hexagonal La2O3, at 6 GPa
functional: PET-OMAD-S (machine-learned potential)
remark: doubtful: it relaxed to a cell whose proportions differ from the given one's by over 8%
bulk modulus: 202 GPa
experiment: La2O3 (P-3m1): bulk modulus 113 GPa (powder, high-pressure equation of state)

ScSe (P6_3/mmc, hexagonal), in the ScTe lattice
functional: r²SCAN
bulk modulus: 27 GPa